| Formula | Space group | Case | Theory | Remark | Result | measured |
|---|---|---|---|---|---|---|
| Ba5As2OSe | No. 123 | - | PBEsol | - | shear modulus (Hill average) 22.61 GPa; Young's modulus (Hill average) 57.16 GPa; elastic constant C11 82.35 GPa; elastic constant C12 18.62 GPa; elastic constant C13 20.96 GPa | - |
| Be4ZnTe5 | No. 119 | - | r2SCAN | - | volume 24 Å³/atom | - |
| ordered Pd5Se0.5S3.5 | No. 1 | -1% uniaxial deformation along [010] | r2SCAN | - | longest distance from Pd to its first shell of neighbours 2.685 Å; mean transverse strain 0.426 % | - |
| Ti2NbSb | No. 40 | -2.25% biaxial strain in (001), no Poisson relaxation | OFR2 | - | density of states within about 0.2 eV of the Fermi level 1.276 states/eV per atom | - |
| Pt5Au | No. 123 | - | HSE06 | - | elastic constant C33 280.7 GPa; elastic constant C44 32.83 GPa; Poisson's ratio (Hill average) 0.421; longitudinal speed of sound in a polycrystal 3.775 km/s; transverse speed of sound in a polycrystal 1.392 km/s; elastic Debye temperature 188.5 K | - |
| Mn2Fe3Co3 | No. 166 | - | PET-OMat-S (machine-learned potential) | - | bulk modulus 115 GPa | - |
| B5P2Bi2Sb | No. 160 | -3.6% (11-20) biaxial strain | HISS+SOC | - | theoretical smallest direct gap 0.997 eV | - |
| Ba2Bi2O7 | No. 12 | -2.4% (010) biaxial strain | PBEsol | - | mean electron mass 0.56 m_e | - |
| Zr2AuAl3 | No. 166 | - | PET-OMat-S (machine-learned potential) | - | lowest optical phonon at the zone centre (negative if imaginary) 93.24 cm⁻¹ | - |
| MgPb2ZnTe4 | No. 82 | - | r2SCAN | - | volume 38 Å³/atom | - |
| BaCaSeTe | R3m | - | PET-MAD-S 1.6 (machine-learned potential) | - | energy of formation -2.2 eV/atom | - |
| CaSb2O4 | No. 139 | lattice parameters set to CaIn2O4 values | HSE06 | - | theoretical smallest direct gap 2.416 eV | - |
| Mg2BiSbO6 | No. 148 | - | PBEsol | - | energy of formation -2.0 eV/atom | - |
| Mg2AgF5 | No. 63 | -1% (001) biaxial strain | PBEsol | - | energy relative to the unstrained cell 1.025 meV/atom; mean in-plane stress, positive in tension -1.328 GPa | - |
| MgLaPd2 | No. 166 | - | vdW-DF-cx | doubtful: it includes the strain energy of another functional's geometry | energy of formation -0.7 eV/atom | - |
| K4AuI2Cl | No. 74 | - | HSE06 | - | density 3.273 g/cm³; mean distance to the nearest neighbour 3.374 Å; lattice constant a 9.720 Å; lattice constant b 9.747 Å; lattice constant c 13.77 Å | - |
| SrCuMnGe2 | No. 5 | - | PET-OMat-S (machine-learned potential) | not the ground state | volume 19 Å³/atom | - |
| chalcopyrite copper thiogallate | - | -1.2% (110) biaxial strain | PBEsol | - | volume 18 Å³/atom | unstrained CuGaS2 (I-42d): volume = 18.72 Å³/atom (diffraction) |
| PbGe9 | No. 119 | +0.5% (100) biaxial strain | GFN1-xTB (tight binding) | - | theoretical band gap 0.0 eV | - |
| Cu3Ni3Sn2 | No. 6 | +2.4% biaxial strain in (010), no Poisson relaxation | r2SCAN | - | density of states within about 0.2 eV of the Fermi level 0.498 states/eV per atom; energy relative to the unstrained cell 14.80 meV/atom; mean in-plane stress, positive in tension 7.183 GPa | - |
| Ta7Ni | No. 139 | - | LAK | - | density of states within about 0.2 eV of the Fermi level 0.702 states/eV per atom | - |
| Sr6AgIn | No. 139 | - | r2SCAN | - | lattice constant a 5.803 Å; lattice constant c 20.75 Å; density 3.558 g/cm³; mean distance to the nearest neighbour 3.617 Å; shortest distance from Ag to its first shell of neighbours 3.454 Å; longest distance from Ag to its first shell of neighbours 3.454 Å | - |
| ZrCo7 | No. 187 | lattice parameters set to TiCo7 values | PBEsol | - | transverse speed of sound in a polycrystal 3.104 km/s; elastic Debye temperature 470.3 K | - |
| Lu6As3Sb2Bi | C2/m | - | SevenNet-0 (machine-learned potential) | - | volume 26 Å³/atom | - |
| RbNaIrF6 | No. 149 | - | HSE06 | - | net moment 0.1 μB/atom | - |
| MgZnCo4S8 | F-43m | -2% biaxial strain in the (111) plane | HSE06 | - | theoretical band gap 1.6 eV | - |
| LaNi2Ge | Cmcm | +1.6% biaxial strain in the (001) plane | HSE06 | - | theoretical band gap 0.0 eV | - |
| AlB4NP4 | No. 160 | external pressure of 20 GPa | PET-OMat-S (machine-learned potential) | - | volume 11 Å³/atom | - |
| CsRbK2Cl4 | No. 10 | - | HSE06 | - | theoretical smallest direct gap 6.197 eV; median energy of the optical transitions 11.98 eV | - |
| LiZnSeH | No. 166 | - | HSE06 | - | volume 16 Å³/atom | - |
| Au2Ag2Sn3 | No. 38 | - | HSE03 | - | density of states within about 0.2 eV of the Fermi level 0.308 states/eV per atom | - |
| FeCu | No. 123 | - | r²SCAN-L | - | energy of formation 0.1 eV/atom | FeCu (alloy, Fm-3m): formation enthalpy = 25.99 kJ/mol (DSC heat of decomposition into Fe and Cu) |